First-principles data

Crystal; Symmetry; System; Method; Remark; net magnetic moment μ [μ_B/atom]; experiment
V2RuBiO6; No. 146; -; DFT (PBEsol); not the ground state; 0.01; -
SnVS4; No. 10; uniaxially strained by +1.6% along [001], zero transverse strain; DFT-LDA; -; 0.10; -
NbVBa2O6; No. 123; uniaxially strained by +1.5% along [001], zero transverse strain; MS2; -; 0.18; -
TiCoGe; P-62m; +1.6% biaxial strain in the (0001) plane, other dimensions held; DFT (PBEsol); -; 0.10; -
CoRh3; Cmmm; -; vdW-DF-C09; -; 0.54; -
BiMn; No. 194; biaxial ε∥ = -1.5%, (11-20) plane; AM05; -; 1.68; BiMn (P63/mmc): net moment 2.05 μB/atom (at 5 K, by magnetometry, on a single crystal)
SnInMn6C2; No. 123; -; LDA (VWN); -; 0.72; -
Ni; No. 225; -; WC; doubtful; 0.60; saturation moment per atom 0.6 μB (bulk)
Ba2LaCr3O9; C2; -; PBE+U; -; 0.47; -
CrCl3; No. 153; -; DFT-LDA; -; 0.75; CrCl3 (R-3): saturation moment per atom 0.72 μB (in a saturating field, magnetometry)
InMn2LiTe4; No. 121; -; DFT (PBEsol); -; 0.00; -
EuSn3; P4/mmm; -; DFT (PBE); -; 0.00; -